Computed values

[HSE06@PBE] MgO₃Zn₂ in P-3m1, No. 164, under biaxial strain of +4.5% in the (0001) plane, other dimensions fixed: theoretical band gap = 3.2 eV [measured: MgO3Zn2 (alloy, P63mc): band gap 3.99 eV (film, optical transmission)]